Calculated properties

According to DFT (r2SCAN), Ga5In3P2As6 (Cm, no. 8) has a lattice constant a of 7.069 angstrom, a lattice constant b of 4.082 angstrom and a unit-cell edge length c of 26.93 angstrom.
At the DFT-LDA level, Pb6S2SeTe3(010) (C2/m, no. 12) (thickness t = 19.7 Å) (remark: doubtful: it includes the strain energy of another functional's geometry) shows a specific surface energy of 0.51 J/m^2.
According to SCAN, GeSi5 (R32, no. 155) (remark: doubtful: it includes the strain energy of another functional's geometry) has an E_f of 0.02 eV atom⁻¹.
According to SevenNet-l3i5 (machine-learned potential), TiCo (Pnma) has an E_f of -0.39 eV atom⁻¹. When TiCo (Pm-3m) is measured, the formation enthalpy is -82.6 kJ/mol (298 K, direct synthesis calorimetry).
At the r2SCAN+rVV10 level, the Mn_Cu defect in CuAu-ordered copper indium sulfide (1-in-8 replacement) shows an energy of substitution of -0.07 eV.
According to DFT (r2SCAN), Co3NiCu6 (C2) has a DOS near EF (about ±0.4 eV) of 0.634 states/eV per atom, a spin polarisation near the Fermi level of -54.86 %, a maximum spin magnetic moment on a single atom of 1.950 μB and an E_mix (ref. Co2Cu3 and Ni2Cu3, both Immm) of -4.965 meV/atom.
According to DFT (PBEsol), the Pb_In defect in AlInZnTe4 (I-4, no. 82) (1-in-8 replacement) has an energy of substitution of 0.99 eV.
At the MACE-MPA-0 (machine-learned potential) level, Na3KO2 (Imma, no. 74) shows a Hill shear modulus of 15.61 GPa, a polycrystalline Young's modulus (Hill) of 39.94 GPa, a maximum phonon frequency at Γ (simulation cell) of 344.1 cm⁻¹, an E_mix (ref. K2O and Na2O, both P42/mnm) of 19.64 meV/atom, a Poisson's ratio (Voigt–Reuss–Hill average) of 0.279 and a longitudinal acoustic velocity (polycrystalline average) of 5.031 km/s.
According to BEEF-vdW, NiCo2VSi5(11-20) (P3m1, no. 156) (thickness t = 5.6 Å) (remark: doubtful: the cells may differ in a second way, such as a distortion that only some of them made, so their differences needn't come from the stated change) has a work function Φ of 4.96 eV.
According to DFT (r2SCAN), the (100) surface of CaZrIr2Al (I-4m2) (4.2 Å film) has a specific surface energy of 1.40 J/m^2.
At the HISS level, O3-sodium titanium disulfide(11-20) (thickness t = 13.9 Å) shows a DOS near EF (about ±0.2 eV) of 0.268 states/eV per atom.
According to DFT (r2SCAN), the Bi_Ag^0 defect (site 2 of 2) in BiAg3Te4 (C2/m, no. 12) (24-atom supercell, referenced to the pure elements) has a formation enthalpy of -0.45 eV.